Computed values

CaPd3O4 (Pm-3n) by hybrid DFT (HSE06) → calculated least direct gap 0.34 eV, calculated band gap with spin-orbit coupling 0.26 eV; vs expt.: band gap = 0.12 eV (NaPt3O4-type, optical spectroscopy), band gap = 0.25 eV (cubic NaPt3O4-type, ceramic, transport measurements)
SrCaBN2Cl (Pnma) by hybrid DFT (HSE06) → calculated least direct gap 4.33 eV
Sb2O5 (antimony pentoxide) (P21/c) by hybrid DFT (HSE06) → calculated least direct gap 2.72 eV, calculated band gap with spin-orbit coupling 2.72 eV, density 6.22 g/cm³, energy above competing phases -101 meV/atom; vs expt.: Sb2O5 (C2/c): density = 6.7 g/cm³; Sb2O5 (phase not stated): band gap = 3.0 eV (anodic passive film on the metal)
ZnP2I (P21/c) by hybrid DFT (HSE06) → calculated least direct gap 2.30 eV
Be3TaN3 (P-6m2) by r²SCANh → calculated least direct gap 2.49 eV, calculated band gap with spin-orbit coupling 2.09 eV, density 7.56 g/cm³, energy above competing phases 38 meV/atom
LaBiHfO6 (P312) by hybrid DFT (HSE06) → calculated least direct gap 3.60 eV
WMoSe2S2 (P-6m2) by hybrid DFT (HSE06) → calculated least direct gap 1.45 eV, calculated band gap with spin-orbit coupling 1.21 eV; vs expt.: WMoSe2S2 (alloy, P63/mmc): optical gap = 1.74 eV (nanostructure, UV-Vis absorbance)
spinel CuInSnS4 (Imma) by hybrid DFT (HSE06) → calculated least direct gap 1.50 eV, calculated band gap with spin-orbit coupling 1.32 eV; vs expt.: CuInSnS4 (I-4): band gap = 1.4 eV (nanostructure, UV-vis absorption); CuInSnS4 (alloy, Fd-3m): band gap = 1.58 eV (80 K, photoluminescence)
Pb2Bi2Cu2O4TeSe (Pmma) by hybrid DFT (HSE06) → calculated least direct gap 0.88 eV
CaInI3 (Pnma) by hybrid DFT (HSE06) → calculated least direct gap 3.64 eV, calculated band gap with spin-orbit coupling 3.53 eV, density 4.29 g/cm³, energy above competing phases 28 meV/atom
SrZnPF (P4/nmm) by hybrid DFT (HSE06) → calculated least direct gap 1.71 eV, calculated band gap with spin-orbit coupling 1.68 eV
In2GaAlAs4 (R3m) by hybrid DFT (HSE06) → calculated least direct gap 0.79 eV, calculated band gap with spin-orbit coupling 0.66 eV
SbO2(NO3) (P21/c) by hybrid DFT (HSE06) → calculated least direct gap 3.88 eV, calculated band gap with spin-orbit coupling 3.88 eV
Na2Ba7Si2S7 (P31m) by hybrid DFT (HSE06) → calculated least direct gap 1.97 eV, calculated band gap with spin-orbit coupling 1.97 eV
Ba3Te2O9 (P63/mmc) by hybrid DFT (HSE06) → calculated least direct gap 4.70 eV
GdLuAl2O6 (Pmn21) by hybrid DFT (HSE06) → calculated least direct gap 7.41 eV
AgB3O5 (P-62c) by hybrid DFT (HSE06) → calculated least direct gap 4.35 eV
CaMg3O4 (R-3m) by hybrid DFT (HSE06) → calculated least direct gap 6.08 eV
Cd4ZnS5 (P3m1) by hybrid DFT (HSE06) → calculated least direct gap 2.26 eV, calculated band gap with spin-orbit coupling 2.23 eV
rocksalt silver fluoride by hybrid DFT (HSE06) → calculated least direct gap 3.05 eV; vs expt.: smallest direct gap = 4.63 eV (single crystal, direct transition at zone centre)
TcB3O8 (P21) by hybrid DFT (HSE06) → calculated least direct gap 3.92 eV
TlGaO3 (Pnma) by hybrid DFT (HSE06) → calculated least direct gap 1.68 eV, calculated band gap with spin-orbit coupling 1.68 eV
Sr3SiO5 (tristrontium silicate) (I4/mcm) by hybrid DFT (HSE06) → calculated least direct gap 5.59 eV
Pt2Sc2O7 (Fd-3m) by DFT (r2SCAN) → calculated least direct gap 2.64 eV
Li4AgAlAs2Se (Cccm) by hybrid DFT (HSE06) → calculated least direct gap 2.18 eV, calculated band gap with spin-orbit coupling 2.04 eV, density 3.92 g/cm³, energy above competing phases 10 meV/atom
EuMn3InAl7Te16 (P1) by hybrid DFT (HSE06) → calculated least direct gap 2.24 eV, density 4.70 g/cm³, energy above competing phases 50 meV/atom
La6Sc4Ga5BO24 (I-4c2) by hybrid DFT (HSE06) → calculated least direct gap 4.52 eV, calculated band gap with spin-orbit coupling 4.50 eV, density 5.65 g/cm³, energy above competing phases 46 meV/atom
T2-MgAl2C2 (P-3m1) by HSE06+D3 → calculated least direct gap 3.90 eV, density 3.11 g/cm³, energy above competing phases -59 meV/atom
Ba2Ca3Sb3 (P63/mcm) by hybrid DFT (HSE06) → calculated least direct gap 0.51 eV
Ag2HgGeTeSe3 (Cm) by hybrid DFT (HSE06) → calculated least direct gap 0.39 eV, calculated band gap with spin-orbit coupling 0.33 eV
BiW2Se3SBr2Cl (P1) by hybrid DFT (HSE06) → calculated least direct gap 1.04 eV
Si2(CN2)3 (R-3c) by hybrid DFT (HSE06) → calculated least direct gap 4.77 eV, density 1.02 g/cm³, energy above competing phases 393 meV/atom